Simulation summary

| Crystal | Space group | System | Method | Result | observed |
|---|---|---|---|---|---|
| B7N2P3As2 | R3m, no. 160 | - | GGA-PBEsol | volume 10.6 Å^3/atom | - |
| Ba2MoWO8 (barium molybdenum tungsten oxide) | I-4, no. 82 | - | HSE06 hybrid DFT | unit-cell edge length a 5.641 Å; c 12.75 Å; ρ_calc 5.585 g/cm3; average nearest-neighbor distance ⟨d_NN⟩ 1.937 Å | - |
| UAs | Pm-3m | - | r2SCAN meta-GGA | Debye temperature Θ_D from the average sound velocity 214.0 K | - |
| Pd-Ag-Cu compound Pd2AgCu3 | P4/mmm, no. 123 | - | vdW-DF | mean density of states in a window of roughly ±0.4 eV centred on E_F 0.286 states/eV per atom | - |
| YNi2TaO6 (yttrium nickel tantalum oxide) | R3, no. 146 | using the ScNi2TaO6 cell parameters | HSE06 hybrid DFT | average nearest-neighbor distance ⟨d_NN⟩ 1.976 Å; average of the 6 shortest interatomic distances from the Y site 2.237 Å | - |
| VB3 (vanadium boride) | R-3m, no. 166 | - | GGA-PBEsol | formation energy -0.54 eV per atom | - |
| B-type Sc2O3 | C2/m, no. 12 | under 6 GPa pressure | HSE12s | volume 10.6 Å^3/atom | Sc2O3 (Ia-3) at ambient pressure: volume 11.92 Å³/atom (diffraction) |
| Pt8Al | I4/mmm | -2% uniaxial strain along [001] | OFR2 | volume 14.8 Å^3/atom | - |
| Pd-Au-Bi compound Pd2AuBi4 | R-3m, no. 166 | under 2 GPa pressure | mBEEF | computed band-gap energy 0.00 eV | - |
| Y2Co5P2 (yttrium cobalt phosphide) | P4/mmm, no. 123 | (001) plane strained biaxially by -1.5% | r2SCAN meta-GGA | net spin moment 0.13 μB/atom | - |
| HfZrW2Si2 (hafnium zirconium tungsten silicide) | Amm2, no. 38 | - | GGA-PBEsol | mean density of states in a window of roughly ±0.2 eV centred on E_F 0.554 states/eV per atom | - |
| C18H10Cl2Sb2O4 | P21/c | - | r2SCAN+D3(BJ) | average distance from the Sb site to its first coordination shell 2.130 Å | - |
| Au-Cu compound Au7Cu | Fmmm, no. 69 | - | HSE06 hybrid DFT | B_0 145 GPa | - |
| Ca-Y-Pt compound CaY2Pt3 | P4/mmm, no. 123 | - | r2SCAN meta-GGA | ρ_calc 10.48 g/cm3; average nearest-neighbor distance ⟨d_NN⟩ 2.974 Å; unit-cell edge length a 3.479 Å; c 10.52 Å; average of the 8 shortest interatomic distances from the Y site 2.976 Å | - |
| SbGaO2Se | P4mm, no. 99 | under biaxial strain of +1.5% in the (001) plane, other dimensions fixed | r2SCAN0 | computed band-gap energy 2.34 eV | - |
| rock-salt AlP | - | - | GGA-PBEsol | mean density of states in a window of roughly ±0.2 eV centred on E_F 0.331 states/eV per atom; mean carrier speed at the Fermi energy 6.658 10⁵ m/s; G_VRH 47.88 GPa; modulus of elasticity (Hill average) 125.3 GPa; C11 207.2 GPa; C12 59.90 GPa | - |
| Al-Ni-Pt compound Al3NiPt | P3m1, no. 156 | - | HSE06 hybrid DFT | formation energy -0.91 eV per atom | - |
| In2Al5As4Sb3 | R3m, no. 160 | -0.75% axial strain in the [0001] direction | SOGGA | computed band-gap energy 0.00 eV | - |
| HP1-SiS2 | P2_1/c, no. 14 | - | rev-vdW-DF2 | directionally averaged hole effective mass (harmonic mean) 1.413 m₀ | - |
| Nb4W5 | I4/mmm | +1.2% uniaxial strain along [110] | r2SCAN meta-GGA | mean transverse strain ε_trans -0.423 % | - |
| ScAuCd | P4/mmm | - | PET-OMAD-S (machine-learned potential) | formation energy -0.53 eV per atom | - |
| Nb2AlC MAX phase | P63/mmc | - | SevenNet-0 (machine-learned potential) | C44 50.75 GPa; Poisson's ratio (Hill) 0.359; longitudinal sound velocity v_l (polycrystalline) 5.949 km s⁻¹; transverse acoustic velocity v_T in polycrystalline form 2.787 km s⁻¹; Debye temperature Θ_D from the average sound velocity 380.4 K | Poisson's ratio 0.21, longitudinal speed of sound 7165 m/s (211 MAX phase), transverse speed of sound 4306 m/s (211 MAX phase), Debye temperature 540 K (211 MAX phase, calorimetric) |
| Cu2ZnSnSe4 (copper zinc tin selenide) | Pmn2_1, no. 31 | - | GGA-PBEsol | formation energy -0.36 eV per atom | Cu2ZnSnSe4 (I-4): formation enthalpy -391.91 kJ/mol (298 K, calorimetry from elements) |
| Ta3MoC4 (tantalum molybdenum carbide) | I4/mmm, no. 139 | - | r2SCAN meta-GGA | formation energy -0.53 eV per atom | - |